{"compound": "CrSi4W", "space_group": "P6_422", "method": "r2SCAN", "calculated band gap Eg [eV]": 0.45}
{"compound": "ordered Zr0.5Ti0.5RuRhAl", "space_group": "R-3m", "method": "Boltzmann equation in r²SCAN", "relative coherence contribution to the lattice thermal conductivity at room temperature (BTE, r2SCAN) [%]": 1.00, "mean ratio of phonon line width to phonon frequency at room temperature (DFT-BTE, r2SCAN) [%]": 0.40}
{"compound": "AlB2-type calcium diboride", "method": "linear response in PBEsol", "λep": 0.78}
{"compound": "Cl2NY2", "space_group": "P-3m1", "method": "r²SCAN+D4", "crystal density [g/cm³]": 4.23, "formation energy ΔEcp relative to the most competing phases [meV per atom]": -24, "DOS at EF [per eV per atom]": 0.25}
{"compound": "As2O3", "space_group": "R3c", "measured": "As2O3 (P21/c): volume 15.30 Å³/atom (diffraction)", "method": "r2SCAN", "volume [Å³/atom]": 15.4}
{"compound": "Bi2CaZn", "space_group": "I4/mmm", "method": "the Boltzmann equation for a metal (on r²SCAN's electron-phonon coupling, with PBEsol's spin-orbit correction)", "electron λ_mfp (300 K, r2SCAN, any SOC correction applied) [nm]": 5.0, "resistivity due to phonon scattering at room temperature, calculated with the r2SCAN functional and any correction for spin-orbit interaction [μΩ cm]": 139.02, "r2SCAN resistivity of a square wire of width 8 nm at room temperature, including any spin-orbit correction [μΩ cm]": 152.4, "Drude momentum relaxation time of electrons at room temperature in r2SCAN, with any spin-orbit coupling correction included [fs]": 7.2, "maximum-to-minimum directional resistivity ratio": 8.82, "minimum eigenvalue of the electron-phonon resistivity tensor ρe-ph at room temperature [μΩ cm]": 97.93}
{"compound": "Ba2K5Te3", "space_group": "R3m", "method": "r²SCAN+rVV10", "enthalpy of formation [eV per atom]": -1.11}
{"compound": "MgSiN2", "space_group": "P41212", "method": "r²SCAN+rVV10", "largest eigenvalue of κ_lat (r2SCAN, phonon BTE, T = 300 K) [W/m-K]": 44.19}
{"compound": "Cu2O8Pd3", "space_group": "Pmn2_1", "method": "r²SCAN+U", "crystal density [g/cm³]": 6.67, "formation energy ΔEcp relative to the most competing phases [meV per atom]": 43}
{"compound": "thallium bismuth diselenide", "space_group": "P-3m1", "method": "r²SCAN+rVV10", "enthalpy of formation [eV per atom]": -0.48}
{"compound": "BaHfSe3", "space_group": "P6_3/mmc", "method": "r²SCAN+rVV10", "enthalpy of formation [eV per atom]": -1.88}
{"compound": "B4Os3RhSr (100)", "space_group": "P-1", "method": "r2SCAN", "work function Φ [eV]": 4.86}
{"compound": "Cu2In3Sn", "space_group": "Fmm2", "method": "PBEsol", "net magnetization [Bohr magnetons per atom]": 0.00}
{"compound": "ordered AgIn0.5Al0.5Te2 (110)", "space_group": "Pmn2_1", "method": "r2SCAN", "surface energy per unit area [J/m²]": 0.24}
{"compound": "beta-SeO2", "space_group": "Pmc21", "measured": "SeO2 (downeyite, P42/mbc): density 4.161 g/cm³ (X-ray)", "method": "r²SCAN+rVV10", "crystal density [g/cm³]": 4.41, "formation energy ΔEcp relative to the most competing phases [meV per atom]": -194, "cohesive energy Ec [eV per atom]": 3.55}
{"compound": "germanium(II) selenide", "space_group": "Cmcm", "method": "rev-vdW-DF2", "calculated monolayer Eg,dir − Eg [eV]": 0.00, "monolayer ionization potential [eV]": 4.52, "ΔE_vac across an isolated layer [eV]": 0.00, "calculated bulk-to-monolayer band-gap widening [eV]": 0.47, "isolated-layer net areal moment density m/A [μB per nm²]": 0}